compound, space group, system, method, remark, result, measured
half-Heusler FeVSb, -, "neutral Fe vacancy defect, 24-atom simulation cell", DFT (LDA), -, net spin moment of the cell 1.994 μB; largest spin moment on one atom 0.631 μB, -
anatase-type ZrO₂, "I4₁/amd, no. 141", "(100) face, film thickness 4.0 Å", HSE06@PBE, -, computed band gap 6.0 eV, bulk ZrO2 (P21/c): band gap 5.5 eV
orthorhombic AuCsIBr₂, "Fmmm, no. 69", -, DFT-PBE, -, energy of mixing from CsAuBr3 and CsAuI3 in the I4/mmm structure -2.031 meV/atom, -
cubic W, "Im3̄m, no. 229", "(111) face, film thickness 6.4 Å", DFT-PBEsol, -, mean distance to the nearest neighbour 2.618 Å; distance between the film's outermost nuclei 5.053 Å; shortest distance between two atoms 2.527 Å, -
Heusler FeCo2Ge, Fm-3m, "(110) surface, 8.0 Å film", DFT-PBEsol, -, net magnetic moment 1.3 μB per atom, -
rhombohedral ordered InP₀.₄As₀.₆, "R3m, no. 160", "(112̄0) face, film thickness 8.5 Å", DFT (r2SCAN), -, ionization potential 5.3 eV, -
tetragonal YAgCs₂Cl₆, "I4/mmm, no. 139", "Se incorporated on the Cl sublattice, 1/18 substitution", PET-OMat-S+D3(BJ) (machine-learned potential), -, substitution energy 3.1 eV, -
FeB-type HfSi, Pnma, "(001) surface, 5.2 Å film", DFT-PBE, -, work function 4.2 eV, -
orthorhombic GaIn₂P₃, "Imm2, no. 44", -, DFT-PBEsol, -, formation energy -0.3 eV per atom, -
orthorhombic CsI₃, "Pnma, no. 62", "(001) face, film thickness 5.2 Å", DFT-PBE, -, ionization potential 6.1 eV, -
HfSiS, P4/nmm, "(100) surface, 3.5 Å film", WC, doubtful: it includes the strain energy of another functional's geometry, surface energy 1.3 J/m², -
trigonal Zn₂MgTe₃, "P3m1, no. 156", "(112̄0) face, film thickness 4.4 Å", DFT (r2SCAN), -, mean distance to the nearest neighbour 2.597 Å; distance between the film's outermost nuclei 2.872 Å; shortest distance between two atoms 2.566 Å, -